HSE06 run on Li2HgSiSSe3 (Cm) finished: calculated min. direct gap = 2.436 eV, hole conductivity effective mass (directional harmonic mean) = 1.001 m_e
mBEEF run on cubic AlCuAgMn (F4̄3m), (001) biaxial strain, ε_∥ = +2%, ε_⊥ = 0 finished: N(E) within ~0.2 eV of E_F = 0.356 states/eV per atom, ⟨v_F⟩ = 8.006 10⁵ m/s, spin polarization near E_F = -26.88 %, largest on-site spin moment = 4.031 μB
PET-OMat-S (machine-learned potential) run on Zr5BSn3 (P63/mcm), -1% uniaxial strain along [1-100] finished: volume per atom = 20.4 Å^3/atom
PET-OMAD-S (machine-learned potential) run on trigonal Zn₃BeS₃Se (P3m1) finished: min. optical phonon freq. at Γ (imag. as negative) = 55.54 cm⁻¹
PBEsol+DMFT run on orthorhombic Cu₃Co₄Ru (Pmmm) finished: largest screened d-shell local moment in the paramagnetic phase = 0.991 μB, largest instantaneous d-electron local moment = 1.660 μB, effective mass enhancement = 2.546
HSE06 run on hexagonal Hf₂CBi (P6₃/mmc) finished: min. optical phonon freq. at Γ (imag. as negative) = 50.72 cm⁻¹
PBEsol run on trigonal NbHf₃C₂Si₂ (P3̄m1), P3̄m1 configuration, 0% heteroatomic pairs finished: reflectivity at 589 nm = 48.46 %, refractive index at a wavelength of 589 nm = 3.309, extinction coefficient at 589 nm = 2.667, refractive index at a wavelength of 193 nm = 1.967, extinction coefficient at 193 nm = 2.174
PBEsol run on triclinic VSn₂Te₄ (P1̄) finished: N(E) within ~0.4 eV of E_F = 0.563 states/eV per atom, largest on-site spin moment = 2.107 μB
SCAN run on Mg2Pt3Si (R-3m), on the lattice of Mg2Ni3Si finished: N(E) within ~0.2 eV of E_F = 0.257 states/eV per atom
PBEsol run on AgIn3P2Te2 (P-4m2) finished: G_H = 20.21 GPa, modulus of elasticity (Hill average) = 54.05 GPa, single-crystal elastic constant C11 = 86.52 GPa, single-crystal elastic constant C12 = 32.36 GPa, single-crystal elastic constant C13 = 46.20 GPa, single-crystal elastic constant C33 = 75.03 GPa
MACE-MPA-0 (machine-learned potential) run on tetragonal Pd₆CoFe (P4/mmm) finished: volume per atom = 14.7 Å^3/atom
LDA run on orthorhombic IrGe (Pnma) finished: E_form = -0.33 eV/atom [experiment: formation enthalpy = -66.21 kJ/mol (direct synthesis calorimetry)]
PET-MAD-S 1.6+D3(BJ) (machine-learned potential) run on BeMg3S2Se2 (R3m) finished: volume per atom = 21.9 Å^3/atom
PET-OMat-S (machine-learned potential) run on cubic Ir₃ZrB (Pm3̄m) finished: longitudinal sound velocity v_l (polycrystalline) = 4.727 km/s, polycrystalline shear wave velocity = 2.154 km/s, θ_D from the mean sound velocity = 296.2 K
HSE06 run on tetragonal Tl₂TeCl₄I₂ (I4/m) finished: effective mass of electrons = 0.84 m_e
evGW0@r2SCAN run on rhombohedral Zn₃CdGeO₆ (R3m), keeping the CdZn₃SnO₆ lattice finished: calculated min. direct gap = 1.140 eV
vdW-DF-cx run on In2B2N3As (P3m1) finished: volume per atom = 13.2 Å^3/atom
PBEsol run on YRhH6 (R-3m) finished: hole conductivity effective mass (directional harmonic mean) = 0.223 m_e, G_H = 50.94 GPa, modulus of elasticity (Hill average) = 127.1 GPa, single-crystal elastic constant C11 = 172.7 GPa, single-crystal elastic constant C12 = 47.00 GPa
PET-OMat-S (machine-learned potential) run on tetragonal Bi₂Mg₄N (I4/mmm) finished: volume per atom = 21.0 Å^3/atom
r2SCAN run on trigonal MoRu₂VN₄ (P3m1) finished: calculated density = 8.602 g cm⁻³, average distance from each atom to its closest neighbor = 2.040 Å, lattice parameter along the a axis = 2.806 Å, cell length c = 11.47 Å, average V-site bond length (6 nearest neighbors) = 2.043 Å
LAK run on tetragonal InAu₆Ge (I4/mmm) (remark: doubtful: it includes the strain energy of another functional's geometry) finished: E_form = 0.07 eV/atom
r2SCAN run on monoclinic Ta₃Zn₂O₈ (C2/m) finished: volume per atom = 12.1 Å^3/atom
SOGGA run on Sr2GeS3 (C2/c) finished: strong-absorption onset (α = 10 μm⁻¹) = 2.614 eV, reflectivity at 589 nm = 26.43 %, refractive index at a wavelength of 589 nm = 3.116, extinction coefficient at 589 nm = 0.000, refractive index at a wavelength of 193 nm = 1.700, extinction coefficient at 193 nm = 1.525
PET-OMat-S (machine-learned potential) run on monoclinic CoMg₅S₆ (C2/m) finished: B_0 = 69 GPa
TPSSh run on triclinic Bi₂SbAsS₆Se₂ (P1) finished: calculated bandgap energy = 2.04 eV
HSE06+D3 run on monoclinic In₃AlSe₄ (Cm), P1 configuration, 0% heteroatomic pairs (remark: doubtful: a label or description may not fit the structure that was computed) finished: energy relative to the ordered Cm structure = 4.352 meV per atom
HSE06 run on tetragonal InPd₆V (P4/mmm) finished: largest on-site spin moment = 1.476 μB
r2SCAN+D3(BJ) run on triclinic C₁₈H₁₄O₂Se₂ (P1̄) (remark: doubtful) finished: hole conductivity effective mass (directional harmonic mean) = 1.491 m_e
Stillinger-Weber (force field) run on rhombohedral Zn₄HgCd₃Se₈ (R3m), under 3 GPa pressure finished: volume per atom = 24.0 Å^3/atom
vdW-DF-cx run on monoclinic PtReS₂Se₂ (Pm) (remark: doubtful: it includes the strain energy of another functional's geometry) finished: E_form = -0.23 eV/atom
r2SCAN0 run on PbLaZnNbO6 (R3) finished: calculated bandgap energy = 5.35 eV
PET-MAD-S 1.6 (machine-learned potential) run on cubic SnAuSb (P2₁3) (remark: without LO-TO splitting) finished: maximum zone-center phonon frequency (no LO-TO splitting) = 160 cm⁻¹